{"formula": "tetragonal SrC2", "sg": "I4/mmm", "expt.": "volume = 19.09 Å³/atom (diffraction)", "xc": "r2SCAN+D3", "atomic volume [A^3/atom]": 19}
{"formula": "hexagonal VSi2", "xc": "rev-vdW-DF2", "V spin moment [μ_B]": 0.00}
{"formula": "LiYbW2O8", "sg": "P2/c", "xc": "LDA", "unit-cell parameter a [angstrom]": 4.902, "length of lattice vector b [angstrom]": 5.755, "lattice parameter c [angstrom]": 10.719, "angle between the a and c axes [°]": 114.69}
{"formula": "hexagonal Mo5Ge3", "sg": "P63/mcm", "xc": "PBE+D3", "magnetic moment [Bohr magnetons per atom]": 0.0}
{"formula": "CdI2-type CoBr2", "case": "structure optimized with r2SCAN+rVV10+U", "expt.": "CoBr2 (P-3m1): band gap = 3.0 eV (film, 1 layer, scanning tunnelling spectroscopy)", "xc": "r2SCAN+U+rVV10 with independent particles and G0W0's gap, where absorption reaches 1 per μm", "remark": "by direct transitions alone, 0.40 eV above the indirect gap", "calculated opt. band gap [eV]": 3.31}
{"formula": "hexagonal ReB4", "sg": "P63/mmc", "xc": "optB88-vdW", "formation energy per atom [eV/atom]": -0.2}
{"formula": "orthorhombic Au3Ho", "sg": "Pmmn", "expt.": "volume = 19.13 Å³/atom (diffraction)", "xc": "PBEsol", "atomic volume [A^3/atom]": 19}
{"formula": "trigonal BiTeI", "sg": "P3m1", "case": "geometry from r2SCAN plus rVV10 nonlocal correlation", "expt.": "optical gap = 0.45 eV (295 K, indirect edge, includes participating phonon energy, absorption edge)", "xc": "PBE0", "calculated VBM–CBM gap [eV]": 2.3}